Calculated properties

With r2SCAN, we obtain for W2TcAlSi5 (Fmm2) an E_form of -0.4 eV/atom. Calculations on Mo2SBr2 (Cmcm) with r²SCAN+rVV10 yield a calculated smallest direct bandgap minus fundamental bandgap of an isolated layer of 0.00 eV, an isolated-layer ionization energy IE (work function if metallic) of 5.07 eV, a vacuum level difference across the freestanding monolayer of 0.00 eV, a calculated band gap increase from bulk to freestanding monolayer of 0.02 eV and an areal magnetization of an isolated monolayer of 0 μB per nm². Calculations on ZnBr3Cl (P21/m) with r²SCAN+rVV10 yield a calculated minimum vertical gap between the valence and conduction bands of 2.05 eV. Calculations on NaLi2S (P-3m1) with r2SCAN yield a calculated density of 1.32 g/cc, a decomposition energy (negative if stable) of 96 meV/atom, a cohesive energy (E_coh) of 2.83 eV/atom and a DOS(EF) of 0.20 per eV per atom. Calculations on BaHgTeS (Cmc21) with r2SCAN yield a calculated Kane energy at the minimum direct band gap of 2.84 eV and a calculated optical absorption edge minus bandgap of 0.03 eV. With r²SCAN+rVV10, we obtain for Tl2Se3P2F12 (P-1) a calculated density of 4.70 g/cc, a decomposition energy (negative if stable) of 24 meV/atom and a cohesive energy (E_coh) of 3.89 eV/atom. Calculations on CaP5 (P21/m) with r2SCAN yield a highest Γ-point phonon frequency without LO–TO splitting of 500 1/cm, a min. optical phonon freq. of 90 1/cm and an rms vibrational wavenumber of 292 1/cm. Calculations on Ag2BaS2 (P-3m1) with r2SCAN yield a Debye velocity vD of 2.05 km s⁻¹, a max. P-wave velocity VP over all directions of 4.07 km s⁻¹, a minimum sound velocity over all directions of 1.45 km s⁻¹, a longitudinal acoustic impedance of the polycrystalline aggregate of 21.7 MRayl and a minimum lattice thermal conductivity at 300 K (Cahill model) of 0.48 W/mK. With r2SCAN, we obtain for CuScAsBr (P-3m1) (remark: without LO-TO splitting) a highest Γ-point phonon frequency of 288 1/cm. Calculations on CuRhZr4 (I422) with PBEsol yield an E_form of -0.4 eV/atom. With r2SCAN, we obtain for PbGeF6 (R-3m) a calculated density of 6.40 g/cc, a decomposition energy (negative if stable) of -77 meV/atom and a cohesive energy (E_coh) of 4.18 eV/atom. With PBEsol, we obtain for NbMo2Al (P42/mmc) a net magnetic moment μ of 0.0 Bohr magnetons per atom. Calculations on ReNb3Cs2O12 (Cm) (non-spin-polarized) with r2SCAN yield an E_form of -2.6 eV/atom. With HSE06, we obtain for InBiRb2Br6 (I4/m) a calculated band-gap energy of 1.3 eV. Calculations on NaSiBO4 (P63) with r²SCAN+rVV10 yield an E_form of -2.8 eV/atom. With r2SCAN, we obtain for Cu2Tl3Se3 (P3m1) a mean atomic volume of 26 Å3/atom. With r2SCAN, we obtain for Rh5RuSc2C (I4mm) a hyperbolic window width ΔE of 0.00 eV, a CIELAB chroma of 7, a CIELAB L* of 75, a red–green coordinate a* of -1, a b* color value (+ yellow, − blue) of -7 and a minimum plasma frequency over polarization directions of 4.92 eV. With r²SCAN+rVV10, we obtain for TlNiNb (F-43m) a net magnetic moment μ of 0.0 Bohr magnetons per atom. Calculations on La6Ge3I5 (C2/m) with r²SCAN+rVV10 yield a spin polarization of the current (negative for minority spin) of 0.0 %, a √⟨v_F²⟩ of 4.14 10⁵ m/s, a smallest principal plasma frequency of 0.69 eV, a product of bulk resistivity and electron mean free path of 74.2 10⁻¹⁶ Ω m², a best-axis ρλ product of 43.6 10⁻¹⁶ Ω m² and a ρ0λ along the worst transport axis of 415.2 10⁻¹⁶ Ω m². With r²SCAN+rVV10, we obtain for GaZrS3 (P-3m1) a net magnetic moment μ of 0.0 Bohr magnetons per atom. With r²SCAN+rVV10, we obtain for PbSnF4 (Aem2) a calculated minimum vertical gap between the valence and conduction bands of 3.83 eV. Experiment gives PbSnF4 (fluorite, Fm-3m) a band gap of 3.5 eV (quenched to room temperature). With r²SCAN+rVV10, we obtain for BST50 (P63/mmc) an E_form of -3.4 eV/atom. Calculations on Al3Mn2Th (P6/mmm) (double counting: fixed, kelvin: 600) with PBEsol+DMFT at 600 K with a fixed double counting yield a minimum of the magnetic-ion character at the VBM and at the CBM (DMFT, 0 if gapless or if the gap is set by a wide band) of 0.0 %. Calculations on RhGaO3 (C2/m) with r2SCAN yield an E_form of -1.5 eV/atom. Calculations on GaAg (Pnma) with r2SCAN yield a mean atomic volume of 17 Å3/atom. When GaAg (Pm-3m) is measured, the volume is 15.94 Å³/atom (diffraction). Calculations on LiAlSi (P63mc) with PBEsol yield a net magnetic moment μ of 0.0 Bohr magnetons per atom. With r2SCAN, we obtain for WNbTlO6 (Ima2) (gap: HSE06, wavelength: 589, thickness: 500) a calculated Kane energy at the minimum direct band gap of 0.14 eV. Calculations on MoTiNa2O6 (R3) with HSE06 yield a calculated minimum vertical gap between the valence and conduction bands of 4.75 eV, a calculated density of 3.89 g/cc and a decomposition energy (negative if stable) of 52 meV/atom. With HSE06, we obtain for Ba2InO3Cl (P4/nmm) a calculated band-gap energy of 3.5 eV. With a switching path (energies and Berry phases in r²SCAN+rVV10), we obtain for LaKGeSe4 (P21) an intrinsic ferroelectric switching field Esw of 4.4 MV/cm. With r2SCAN, we obtain for CdHSCl (Pmn21) an E_form of -0.8 eV/atom. Calculations on Cs3Sb2I9 (P-3m1) with r²SCAN+rVV10 yield an average electron effective mass of 0.28 m_0.